DFT results

Ba3CaSb2O in P4/mmm, #123 by DFT (PBEsol) -> theoretical E_gap 0.00 eV
InGaZnO4 in R3m by rSCAN -> theoretical E_gap 1.73 eV [lab value: InGaZnO4 (R-3m): band gap = 3.5 eV (single crystal)]
NaRu3Si2 in P6/mmm, #191 by DFT (PBEsol) -> theoretical E_gap 0.00 eV
barium monoselenide in Fm-3m, #225, lattice parameters set to BaS values by PBE+D3(BJ) -> theoretical E_gap 1.83 eV [lab value: unstrained BaSe (Fm-3m): band gap = 3.7 eV]
Sc3AlO6 in R3, #146 by DFT (PBEsol) -> theoretical E_gap 4.39 eV
Ti2SO in Imm2 by WC -> theoretical E_gap 0.00 eV
aluminium antimonide in F-43m, #216, lattice parameters set to GaSb values by DFT (PBEsol) -> theoretical E_gap 1.11 eV [lab value: unstrained AlSb (zincblende, F-43m): band gap = 1.62 eV]
beta-LiAsSe2 by GW (G0W0 from PBE) -> theoretical E_gap 1.25 eV [lab value: band gap = 1.11 eV (powder)]
BeCdZnTe3 in P3m1, #156 by GLLB-SC -> theoretical E_gap 1.80 eV
Mn5Si3-type Zr5Si3 by PBE+rVV10L -> theoretical E_gap 0.00 eV [lab value: band gap = 0 eV (a metal, no gap)]
CsRbNaScF6 in F-43m, #216 by r2SCAN meta-GGA -> theoretical E_gap 7.98 eV
C15 ZrV2 in Fd-3m, -3.6% biaxial strain in the (001) plane by AM05 -> theoretical E_gap 0.00 eV [lab value: unstrained ZrV2 (Fd-3m): band gap = 0 eV (a metal, no gap)]
wurtzite aluminium arsenide by PBEsol+D3(BJ) -> theoretical E_gap 1.60 eV [lab value: AlAs (F-43m): band gap = 2.17 eV (298 K)]
zinc monoselenide in F-43m, #216, lattice parameters set to ZnS values by HSE06@PBE -> theoretical E_gap 3.15 eV [lab value: unstrained ZnSe (phase not stated): band gap = 2.7 eV (300 K, direct; zincblende and wurtzite not distinguished)]
LaYC2I2 in Cm, #8, +3.6% (001) biaxial strain by PBE+D3(BJ) -> theoretical E_gap 0.00 eV
Pb2HfTiO6 in Fm-3m, #225, +2.25% (001) biaxial strain by GW (G0W0 from PBE) -> theoretical E_gap 2.48 eV